crystal & space group & system & method & remark & result & experimental value \\
\hline
cubic BaTiO3 & Pm-3m & +0.5% uniaxial strain along [110] & vdW-DF-C09 & - & energy relative to the unstrained cell 0.303 meV/atom; uniaxial stress, positive in tension 1.516 GPa & - \\
Pb2SbBr & P3m1 & - & DFT (PBEsol) & - & elastic constant C11 38.36 GPa; elastic constant C12 18.31 GPa; elastic constant C13 19.33 GPa; elastic constant C33 32.78 GPa; elastic constant C44 -3.87 GPa & - \\
Ni7Pd & Pmmm & - & MEAM (force field) & - & bulk modulus 187 GPa & - \\
Zr3GeO8 & Amm2 & - & rigid-ion Morse (force field) & without LO-TO splitting & highest zone-center phonon frequency 900 cm-1 & - \\
Zn5CoO6 & P3m1 & - & rigid-ion Morse (force field) & - & lowest optical phonon at the zone centre (negative if imaginary) 55.60 cm⁻¹ & - \\
tetragonal lead titanate & P4mm & (110) in-plane biaxial strain of -1% & GW (G0W0@PBE) & - & theoretical smallest direct gap 3.855 eV & - \\
SiSn & P63mc & - & DFT (PBE) & - & transverse speed of sound in a polycrystal 2.935 km/s; elastic Debye temperature 317.8 K & - \\
CsCl-type CaTl & Pm-3m & - & DFT (PBEsol) & - & volume 28 Å³/atom & volume = 28.47 Å³/atom (diffraction) \\
ReSSe & - & two-dimensional crystal & DFT-LDA & - & density of states within about 0.2 eV of the Fermi level 0.546 states/eV per atom & - \\
IGZO & R3m & - & DFT (PBE) & - & lattice constant a 3.356 Å; lattice constant c 26.11 Å; density 6.140 g/cm³; mean distance to the nearest neighbour 2.009 Å; shortest distance from O to its first shell of neighbours 1.938 Å; longest distance from O to its first shell of neighbours 2.220 Å & InGaZnO4 (R-3m): density = 6.1 g/cm³ (single crystal, epitaxial film, X-ray reflectivity) \\
NbHfN2 & P4/mmm & - & DFT (PBEsol) & - & density of states within about 0.2 eV of the Fermi level 0.424 states/eV per atom; mean Fermi velocity 8.636 10⁵ m/s & - \\
SnSi9 & I-4 & - & GFN1-xTB (tight binding) & - & theoretical band gap 0.4 eV & - \\
AlIn3 & I4/mmm & - & DFT (PBEsol) & - & density of states within about 0.2 eV of the Fermi level 0.406 states/eV per atom; mean Fermi velocity 12.25 10⁵ m/s & - \\
Hf3ZrO8 & Pmm2 & - & r2SCAN meta-GGA & doubtful: it includes the strain energy of another functional's geometry & formation energy -3.8 eV/atom & - \\
titanium arsenide & P63/mmc & uniaxially strained by -0.5% along [1-100] & DFT (PBE) & - & lattice constant a 3.641 Å; lattice constant c 12.12 Å; density 5.843 g/cm³; mean distance to the nearest neighbour 2.566 Å; shortest distance from Ti to its first shell of neighbours 2.538 Å; longest distance from Ti to its first shell of neighbours 2.650 Å & unstrained TiAs (B_i, P63/mmc): a = 3.64, c = 12.05 Å \\
SnGeSTe & R3m & - & r2SCAN+rVV10 & - & mean electron effective mass 0.23 m_e & - \\